With HSEsol, we obtain for monoclinic K2PbCl6 [P21/c] an average volume per atom of 29 Å³ per atom.
With r2SCAN, we obtain for Zn2AlCr3Se8 [R-3m] an average volume per atom of 21 Å³ per atom.
With r2SCAN, we obtain for tetragonal Ba2Hg [I4/mmm] an average volume per atom of 46 Å³ per atom. In the lab, it shows a volume of 44.66 Å³/atom (diffraction).
Calculations on cubic Mn2WSi [Fm-3m] with PBE yield an average volume per atom of 12 Å³ per atom.
Calculations on rhombohedral KAgCl2 [R-3m] with r2SCAN+rVV10 yield an average volume per atom of 25 Å³ per atom.
Calculations on tetragonal KAuS2 [P4/mbm] with r2SCAN+rVV10 yield an average volume per atom of 24 Å³ per atom.
With r2SCAN, we obtain for CsNaFe2O4 [P21] an average volume per atom of 16 Å³ per atom.
Calculations on CsPdF6 [R-3] with r2SCAN yield an average volume per atom of 17 Å³ per atom.
Calculations on KTaCl6 [Pmmn] with r2SCAN+rVV10 yield an average volume per atom of 29 Å³ per atom.
Calculations on K4LiInSn3 [Cc] with PBE yield an average volume per atom of 38 Å³ per atom.
Calculations on Tl3SbSe3 [R3m] with optB86b-vdW yield an average volume per atom of 31 Å³ per atom.
With r2SCAN, we obtain for monoclinic NaCuFe2O4 [P21] an average volume per atom of 12 Å³ per atom.